{"compound": "EuIn2Bi2", "space_group": "P-3m1", "method": "PET-OMat-S (machine-learned potential)", "G_Hill [GPa]": 5.76, "E_VRH [GPa]": 16.21, "elastic stiffness coefficient c11 [GPa]": 48.41, "elastic stiffness coefficient c12 [GPa]": 45.55, "elastic stiffness coefficient c13 [GPa]": 14.18, "elastic stiffness coefficient c33 [GPa]": 33.86}
{"compound": "Fe", "space_group": "#225", "system": "(001) slab, film 3.4 angstroms in thickness", "method": "r2SCAN meta-GGA", "remark": "doubtful", "work function Φ [eV]": 4.90, "lab value": "Fe (Im-3m): work function = 4.67 eV ((001) face)"}
{"compound": "AlBP2", "space_group": "C2/m", "system": "C substituting for P (next to 1 Al, 2 B and 1 P), 1 in 24", "method": "SevenNet-l3i5 (machine-learned potential)", "remark": "doubtful: it includes the strain energy of another functional's geometry", "substitution energy [eV]": 1.76}
{"compound": "lithium iron titanium oxide LiFeTiO4", "space_group": "#5", "system": "neutral native O interstitial (O(i)), periodic cell with 28 atoms", "method": "GGA-PBE", "largest host-atom relaxation distance [Å]": 0.684}
{"compound": "rock-salt AgCl", "space_group": "Fm-3m", "system": "(001) surface, 14.0 Å film", "method": "GGA-PBEsol", "calculated lowest direct bandgap [eV]": 2.412, "lab value": "bulk AgCl (Fm-3m): smallest direct gap = 5.15 eV"}
{"compound": "SnZnSSe", "space_group": "#160", "method": "HSE06@PBE", "calculated lowest direct bandgap [eV]": 1.458}
{"compound": "CsSrGa4H4", "space_group": "P2/m", "system": "neutral H vacancy (site 2 of 2), 40-atom cell", "method": "AM05", "average DOS within approximately ±0.4 eV of the Fermi level [states/eV per atom]": 0.169}
{"compound": "SnGe4Si", "space_group": "#156", "system": "(11-20) slab, H-passivated thin film, t = 4.1 Å", "method": "r2SCAN+D3(BJ)-ATM", "surface formation energy with respect to the bulk and H2 molecules [J m⁻²]": 0.327}
{"compound": "wurtzite AlP", "space_group": "#186", "system": "(11-20) slab, film 7.8 angstroms in thickness", "method": "rSCAN", "ionisation energy [eV]": 6.19}
{"compound": "Ga6Te2SSe3", "system": "sheet", "method": "r2SCAN meta-GGA", "calculated energy gap [eV]": 2.13}
{"compound": "In4Al2PAs5", "space_group": "#8", "method": "GGA-PBEsol", "volume per atom [Å³/atom]": 25.8}
{"compound": "HfSSe", "space_group": "#187", "system": "Te-for-Se substitution (Te(Se)), 1 in every 8 substituted", "method": "PW91", "remark": "doubtful: it includes the strain energy of another functional's geometry", "substitution energy [eV]": 0.80}
{"compound": "CuPt-ordered In0.5Ga0.5Sb", "space_group": "#160", "method": "GGA-PBEsol", "volume per atom [Å³/atom]": 31.6}
{"compound": "MgO", "space_group": "Fm-3m", "system": "(110) surface, 18.0 Å film", "method": "HSEsol", "calculated lowest direct bandgap [eV]": 3.521, "lab value": "bulk MgO (Fm-3m): band gap = 7.8 eV"}
{"compound": "IrPtSi2", "space_group": "Pmn21", "system": "(100) surface, 7.1 Å film", "method": "rev-vdW-DF2", "work function Φ [eV]": 5.08}
{"compound": "ScSbSe2Te", "space_group": "R3m", "system": "sheet, 2 layers", "method": "MACE-MPA-0+D3(BJ) (machine-learned potential)", "cleaving energy [J m⁻²]": 0.57}
{"compound": "ordered W0.5Mo0.5Se2", "space_group": "#59", "system": "atomically thin sheet, 1 monolayer", "method": "optB88-vdW", "EA [eV]": 3.83}
{"compound": "B20 CoSi", "space_group": "#198", "method": "PET-OMAD-S+D3(BJ) (machine-learned potential)", "volume per atom [Å³/atom]": 10.2}
{"compound": "Fe2CoPd", "space_group": "P4/mmm", "method": "EAM (force field)", "remark": "without LO-TO splitting", "highest phonon wavenumber at q = 0 (without LO–TO splitting) [cm-1]": 283}
{"compound": "scandium indium aluminum nitride Sc3InAlN5", "space_group": "#160", "system": "Co-for-Al substitution (Co(Al)), 1 in every 4 substituted", "method": "r2SCAN meta-GGA", "calculated widest band gap in the vicinity of the Fermi level [eV]": 1.396, "calculated E_LUMO − E_HOMO [eV]": 1.396}
{"compound": "indium gallium sulfide InGaS3", "space_group": "#9", "system": "(010) slab, film 6.7 angstroms in thickness", "method": "HSE06@PBE", "ionisation energy [eV]": 7.13}
{"compound": "Au5Ag", "space_group": "C2/m", "system": "(110) surface, 8.2 Å film", "method": "EAM (force field)", "γ_surf [J m⁻²]": 1.18}
{"compound": "strontium lanthanum aluminum oxide SrLaAlO4", "space_group": "#107", "system": "Pb-for-Al substitution (Pb(Al)), 1 in every 5 substituted", "method": "RPBE", "calculated widest band gap in the vicinity of the Fermi level [eV]": 2.074, "calculated E_LUMO − E_HOMO [eV]": 0.218}
{"compound": "ferroelectric LiNbO3", "space_group": "R3c", "method": "GGA-PBEsol", "average high-frequency dielectric constant": 5.483, "long-wavelength refractive index n∞ averaged over polarisation directions": 2.342, "Δn (ne − no)": -0.036, "lab value": "electronic permittivity = 4.5 (single crystal, at 1060 nm, square of refractive index at 1.06 um), refractive index = 2.2 (average index), size of the birefringence = 0.09 (single crystal, at 589 nm)"}